monoclinic Nb2WMoS8 in Cm, monoclinic was studied in PBE+D3(BJ), where its mean interlayer distance equals 5.855 Å.

Within DFT-PBE, the (10-10) surface of NiAs-type MoN in P63/mmc (10.0 Å film) is found to have a work function of 3.7 eV. Experimentally, MoN (phase not stated) has a work function of 5.33 eV (capacitor top electrode material).

Within PET-OMat-S+D3(BJ) (machine-learned potential), the point defect Si_{Al} in cubic GaAl3N4 in P-43m, cubic (substitution level 1/12) is found to have a substitution energy of 0.6 eV.

Within DFT-PBEsol, a trigonal YAl2Ge2(11-20) slab in P-3m1, trigonal (slab thickness = 4.2 Å) is found to have an average distance from each atom to its closest neighbor of 2.598 Å, a height difference between the highest and lowest nuclei in the film of 2.569 Å and a separation of the closest pair of atoms of 2.521 Å.

Within WC, rhombohedral ScGa3O6 in R3, rhombohedral is found to have a volume of 10 Å^3/atom.

Within PBE+D3, a sheet of CaCdCl4 in C2/m (2 layers) is found to have a theoretical direct gap Eg,dir of 4.081 eV.

Within DFT-PBEsol, the point defect Ga_{Si} (site 5 of 5) in tetragonal SnGeSi14 in P-42m, tetragonal (substitution level 1/28) is found to have a lattice parameter a of 5.517 Å, a c-axis lattice parameter of 11.11 Å and a per-atom volume change ΔV/V0 of 0.521 %.

cubic Na5C3N6 in Im-3m, cubic was studied in WC (remark: doubtful), where its density of states N(E) averaged over approximately EF ± 0.4 eV equals 0.350 states/eV per atom.

Within vdW-DF2, monoclinic In2HfSiO7 in Cm, monoclinic (remark: doubtful) is found to have an orientationally averaged effective hole mass (harmonic average) of 2.857 mₑ.

orthorhombic Ru2NiSi6 in Immm, orthorhombic was studied in DFT-PBEsol (remark: doubtful: it includes the strain energy of another functional's geometry), where its formation energy equals -0.4 eV per atom.

A thin (11-20)-oriented layer of MgZnO2 (approx. thickness: 8 Å, orientation: {110} (parent cubic basis), substitution: Sn for outermost Mg) was studied in r2SCAN+rVV10, where its ionization energy equals 5.6 eV.

The (10-10) surface of C14 ZrMn2 in P63/mmc (12.6 Å film) was studied in DFT-PBEsol, where its work function equals 3.6 eV.

Within HSE06@PBE, an orthorhombic In2Al3P4As(100) slab in Imm2, orthorhombic (slab thickness = 6.0 Å) is found to have a theoretical band-gap energy of 1.1 eV.

TiTaSi2 in R-3m was studied in DFT-PBE, where its volume equals 17 Å^3/atom.

A free-standing 2D crystal of trigonal MgAl2H8 in P-3m1, trigonal (thickness 1 layer) was studied in r2SCAN+D3(BJ), where its vertical height h between the lowest and highest atoms equals 6.739 Å and its lattice parameter a equals 5.187 Å.

a rhombohedral In2NSb(11-20) slab in R3m, rhombohedral (slab thickness = 3.9 Å) was studied in DFT-r2SCAN (remark: doubtful: it includes the strain energy of another functional's geometry), where its specific surface energy equals 0.2 J/m2.

Within PBE+D3(BJ), monoclinic HfSnSeS3 in C2/m, monoclinic is found to have a formation energy of -1.0 eV per atom.

orthorhombic In2TaVO8 in Amm2, orthorhombic was studied in LDA+U (remark: doubtful: it includes the strain energy of another functional's geometry), where its ΔE_mix vs. Cmcm InVO4 and Cmcm InTaO4 equals 6.803 meV atom⁻¹.

The neutral point defect Va_{In} (site 1 of 6) in trigonal In6AsSb5 in P3m1, trigonal (36-atom supercell, referenced to the pure elements) was studied in DFT-PBEsol, where its defect formation energy equals 2.1 eV.

Within rev-vdW-DF2, hexagonal WMoS4 in P-6m2, hexagonal is found to have a theoretical largest eigenvalue gap in the neighborhood of the Fermi level of 0.778 eV and a theoretical energy gap between occupied and unoccupied states of 0.778 eV. In experiments on WMoS4 (alloy, P63/mmc), the band gap is 1.4 eV (photoluminescence at ambient conditions).

Within DFT-PBE, the point defect Ga_{Ti} in rutile TiO2 (substitution level 1/8) is found to have a theoretical energy gap between occupied and unoccupied states of 0.000 eV.

Within DFT (LDA), fcc Pt is found to have a density of states N(E) averaged over approximately EF ± 0.4 eV of 1.480 states/eV per atom.

Within PBE+rVV10L, a free-standing 2D crystal of 2H-WTe2 (thickness 1 layer) is found to have a theoretical band-gap energy of 1.1 eV. As measured, WTe2 (1T' monolayer, Pmn21) has a band gap of 0.06 eV (monolayer, film, ARPES).

Within PBE0@PBE, a wurtzite AlAs(11-20) slab in P6_3mc, hexagonal (slab thickness = 12.1 Å) is found to have a theoretical band-gap energy of 2.9 eV. When bulk AlAs (F-43m) is measured, the band gap is 2.2 eV (0 K).

Within DFT-PBE, Mg2Zn2SnSiO8 in Imm2 is found to have a formation energy of -2.1 eV per atom.

Within DFT-PBE, a hexagonal WN(10-10) slab in P6_3mc, hexagonal (slab thickness = 7.6 Å) is found to have a work function of 4.3 eV. As measured, WN (phase not stated) has a work function of 5 eV.

a rhombohedral CdHgS2(11-20) slab in R3m, rhombohedral (slab thickness = 6.2 Å) was studied in PET-MAD-S 1.6 (machine-learned potential), where its specific surface energy equals 0.4 J/m2.

Within DFT (LDA), the neutral point defect Va_{Zr} in β-ZrSi in Cmcm, orthorhombic (24-atom simulation cell, Zr-rich chemical potentials) (remark: doubtful: it includes the strain energy of another functional's geometry) is found to have a defect formation energy of 4.3 eV.

The point defect Ta_{Hf} in orthorhombic HfSnO4 in Cmmm, orthorhombic (-0.8% biaxial strain in the (010) plane ({110} in the parent tetragonal cell), 1/4 doping) was studied in DFT-PBEsol, where its lattice parameter a equals 6.720 Å, its b equals 6.842 Å, its c-axis lattice parameter equals 3.169 Å, its mean dopant-site bond length (CN = 6) equals 2.006 Å and its per-atom volume change ΔV/V0 equals -0.228 %.

orthorhombic TaNbV4N6 in Amm2, orthorhombic was studied in PET-OMAD-S (machine-learned potential), where its incompressibility equals 314 GPa.

Within SevenNet-l3i5+D3(BJ) (machine-learned potential), tetragonal ScZrTiTaO8 in I-4, tetragonal is found to have an elastic constant C11 of 350.2 GPa, an elastic constant C12 of 144.9 GPa, an elastic constant C13 of 127.7 GPa, an elastic constant C33 of 326.1 GPa, an elastic constant C44 of 29.83 GPa and a frequency of the highest optical mode at Γ in the computed cell of 752.7 cm⁻¹.

rhombohedral Al2PAs in R3m, rhombohedral was studied in DFT-r2SCAN (remark: doubtful: it includes the strain energy of another functional's geometry), where its formation energy equals -0.7 eV per atom.